1. Be4BPS4 (space group R3m): HISS computed bandgap energy Eg from HISS 3.85 eV, computed excess of the smallest direct bandgap over the fundamental bandgap at the HISS level 1.06 eV
2. LaAgOSe (space group P4/nmm): HISS computed bandgap energy Eg from HISS 2.60 eV, computed excess of the smallest direct bandgap over the fundamental bandgap at the HISS level 0.00 eV
3. SrCdO2 (space group R-3m): HISS computed bandgap energy Eg from HISS 3.96 eV, computed excess of the smallest direct bandgap over the fundamental bandgap at the HISS level 0.56 eV
4. KYMgCdSeS3 (space group R3m, no. 160): HISS computed bandgap energy Eg from HISS 3.25 eV, computed excess of the smallest direct bandgap over the fundamental bandgap at the HISS level 0.06 eV
5. Ba2HfTiO6 (space group Fm-3m, no. 225): HISS computed bandgap energy Eg from HISS 4.74 eV, computed excess of the smallest direct bandgap over the fundamental bandgap at the HISS level 0.00 eV; vs measured: BaHf0.5Ti0.5O3 (alloy, amorphous): optical gap 4.6 eV (film, spectroscopic ellipsometry)
6. CdIn2S4 (space group Fd-3m): HISS computed bandgap energy Eg from HISS 2.84 eV, computed excess of the smallest direct bandgap over the fundamental bandgap at the HISS level 0.14 eV; vs measured: band gap 2.3 eV (spinel)
7. Li2Si2O3Se2 (space group P2, no. 3): HISS computed bandgap energy Eg from HISS 5.30 eV, computed excess of the smallest direct bandgap over the fundamental bandgap at the HISS level 0.06 eV
8. InGaN2 (space group Pna21, no. 33): HISS computed bandgap energy Eg from HISS 2.50 eV, computed excess of the smallest direct bandgap over the fundamental bandgap at the HISS level 0.00 eV; vs measured: In0.5Ga0.5N (alloy, wurtzite, P63mc): band gap 1.75 eV (film, 295 K, optical absorption)